Simulation summary

When the iridium gallium boride IrGaB (No. 63) is calculated with r2SCAN meta-GGA, the N(E<sub>F</sub>) including spin-orbit coupling is 0.29 per eV per atom.
We ran r2SCAN meta-GGA on intermetallic Hf<sub>2</sub>PtCu<sub>3</sub> (No. 99) and found that its D(E<sub>F</sub>) is 0.31 per eV per atom.
When intermetallic LaNiSn<sub>2</sub> (No. 63) is calculated with r2SCAN meta-GGA, the La 5d partial density of states at the Fermi level per eV per La atom is 0.58, the La 4f partial density of states at the Fermi level per eV per La atom is 0.091, the Ni 3d partial density of states at the Fermi level per eV per Ni atom is 0.56, the Sn 5s partial density of states at the Fermi level per eV per Sn atom is 0.036 and the Sn 5p partial density of states at the Fermi level per eV per Sn atom is 0.25.
We ran r2SCAN+rVV10 on CsLiAc2S4 (Cmcm) and found that its n(Cs 5p) per atom summed over filled states is 6.0, its cesium 5p band centre (filled states only, valence band top at zero) is -7.11 eV, its n(Ac 6d) per atom summed over filled states is 1.8, its n(Ac 5f) per atom summed over filled states is 0.5, its actinium 5f band centre (filled states only, valence band top at zero) is -1.90 eV and its n(S 3p) per atom summed over filled states is 4.8.
When intermetallic VNi<sub>9</sub>Ga<sub>2</sub> (No. 123) is calculated with r2SCAN meta-GGA, the Ga NQCC (absolute value) is 1.24 MHz and the highest Ga NQR frequency is 0.620 MHz.
Experiment gives C6H3ClN2O4 (P212121) a volume of 12.14 Å³/atom (150 K, diffraction). When C<sub>6</sub>H<sub>3</sub>ClN<sub>2</sub>O<sub>4</sub> (No. 19) is calculated with r2SCAN+rVV10, the volume is 11.6 A^3/atom.
We ran r2SCAN meta-GGA on intermetallic Ca<sub>3</sub>Pt<sub>4</sub>Zn<sub>7</sub> (No. 12) and found that its width of the hyperbolic frequency range is 0.00 eV and its mean imaginary part of the interband dielectric function from 800 to 2500 nm is 50.
When intermetallic VFe<sub>4</sub>Zn (No. 216) is calculated with r2SCAN meta-GGA, the interband contribution to ε<sub>2</sub> at 0.5 eV is 61, the interband contribution to ε<sub>2</sub> at 0.75 eV is 77, the interband contribution to ε<sub>2</sub> at 1 eV is 55, the interband contribution to ε<sub>2</sub> at 1.25 eV is 47, the interband contribution to ε<sub>2</sub> at 1.5 eV is 27 and the interband contribution to ε<sub>2</sub> at 2 eV is 26.